First-principles data

Crystal & Symmetry & Case & Functional & Remark & Result & observed \\
\hline
Co$_{2}$AlSi & - & film with its surfaces parallel to the (110) planes, ≈8-Å-thick layer with the outermost Al substituted by Zn, indices in the ordered crystal's lattice basis & HISS & - & net magnetization 0.47 μB/atom & - \\
ScAsS$_{4}$ & P$\bar{1}$ & - & rev-vdW-DF2 & - & hole effective mass (harmonic mean over directions) 1.274 m0 & - \\
1T-ZrTe$_{2}$ & - & chromium atom occupying a zirconium lattice site, site fraction 1/9 & r2SCAN+rVV10 & - & cell parameter a 3.973 Å; unit-cell parameter c 6.698 Å; average nearest-neighbor distance at the 6-coordinate dopant site 2.793 Å; relative variation of the volume per atom -0.932 % & - \\
Ga$_{7}$NP$_{2}$As$_{4}$ & P1 & - & r2SCAN & - & cell parameter a 3.859 Å; b 6.657 Å; unit-cell parameter c 11.47 Å & - \\
Hf$_{2}$Mo$_{3}$Si$_{4}$ & P2$_{1}$/c & - & PBEsol & - & density of electronic states g(E) within roughly 0.4 eV on either side of the Fermi level 0.552 states/eV per atom & - \\
Cs$_{2}$MoBr$_{6}$ & Fm$\bar{3}$m & neutral helium at an interstitial site, 36-atom supercell & r2SCAN & - & largest host-atom relaxation distance 0.017 Å & - \\
Ti$_{3}$Sb & I4/mcm & (101)-oriented surface, 11.6 Å slab & HISS & doubtful: it includes the strain energy of another functional's geometry & γ$_{surf}$ 1.57 J m⁻² & - \\
ZnPS$_{3}$ & P$\bar{1}$ & - & HISS & - & calculated band gap 4.48 eV & ZnPS3 (C2/m): band gap 3.5 eV \\